We ran the study of a defect (r2SCAN+rVV10, against HSE06's band edges) on interstitial H in HgCdTe2 [R3m] and found that its ΔE_f of the defect at midgap under optimal growth conditions for its formation is 1.35 eV.

When tetragonal MgZnNF [I4_1md] is calculated with hybrid DFT (HSE06), the theoretical E_g (direct) is 2.36 eV, the D_calc is 4.70 g/cm³ and the signed distance to the hull of all other phases (positive above) is 145 meV/atom.

We ran r2SCAN+rVV10 on trigonal ZnTiN2 [P3m1] and found that its D_calc is 5.58 g/cm³, its signed distance to the hull of all other phases (positive above) is 27 meV/atom and its cohesive energy per atom is 5.13 eV per atom.

When tetragonal Y2Os3Si5 [P4/mnc] is calculated with DFT (r2SCAN), the formation energy from the elements is -0.78 eV per atom.

When Ba16Sr7HgU8O48 [I4/mmm] is calculated with hybrid DFT (HSE06), the atomic volume is 17.6 A^3/atom.

We ran r2SCAN+rVV10 on orthorhombic Ba2CdTe3 [Pnma] and found that its formation energy from the elements is -1.59 eV per atom.

When orthorhombic CaZn2WN4 [Pbca] is calculated with DFT (r2SCAN), the K_0 is 131 GPa.

We ran DFT (r2SCAN) on tetragonal AlTaO4 [I4_1md] and found that its K_0 is 238 GPa.

When orthorhombic Hg4P2Se3 [P222_1] is calculated with DFT (r2SCAN), the theoretical band gap is 0.71 eV.

When hexagonal KHf3N4 [P6_3mc] (spin polarization neglected) is calculated with DFT (r2SCAN), the K_0 is 161 GPa.

When orthorhombic CuVMo3S8 [Pnma] is calculated with DFT (r2SCAN), the atomic volume is 17.8 A^3/atom.

We ran DFT (r2SCAN) on trigonal MgV2O6 [P-3] and found that its atomic volume is 10.3 A^3/atom. In the lab, MgV2O6 (C2/m) shows a volume of 11.28 Å³/atom (diffraction).

When monoclinic Zn4Ti3O10 [C2/c] is calculated with hybrid DFT (HSE06), the atomic volume is 11.0 A^3/atom.

We ran r2SCAN+rVV10 on cubic RuPdZnIn [F-43m] and found that its theoretical band gap is 0.00 eV.

We ran DFT (r2SCAN) on tetragonal Y2Mg10CuSi [P4/nmm] and found that its magnetic moment is 0.00 Bohr magnetons per atom.

When orthorhombic Ca4As2O [Pnma] is calculated with r2SCAN+rVV10, the atomic volume is 27.8 A^3/atom.